Simulation summary

1. FeNbSe4 (P-6m2), Ni_Fe defect, 1 out of 4: LDA (remark: doubtful: it includes the strain energy of another functional's geometry) substitution energy 0.55 eV
2. AlNi (Pmmn), (001) slab, thickness t = 15.3 Å: EAM (force field) surface energy 1.70 J/m²
3. Cd4SeTe3 (P3m1), Sb_Te defect (site 2 of 3), x_Sb = 16.7%: GGA-PBE (remark: doubtful) net spin moment of the cell 0.003 μB, largest spin moment on one atom 0.001 μB
4. CdMgSe4Zn2 (Cm): PET-OMat-S (machine-learned potential) energy of formation -0.81 eV per atom
5. AlN2Sc (R-3m), O_i[0] defect, 28-atom supercell, elemental reference states: GGA-PBEsol defect formation energy 1.02 eV
6. Cu2O3Sr (Pmmn), (100) slab, thickness t = 5.9 Å: AM05 work function 3.84 eV
7. As2Nb (C2/m), (110) slab, thickness t = 6.2 Å: GGA-PBE (remark: doubtful: it includes the strain energy of another functional's geometry) surface energy 1.23 J/m²
8. rhombohedral MoS2, freestanding sheet, 2-layer-thick film: LDA (remark: doubtful) ionization potential 5.56 eV [observed: MoS2 (2H monolayer, P63/mmc): ionisation energy = 6.02 eV (monolayer, UPS)]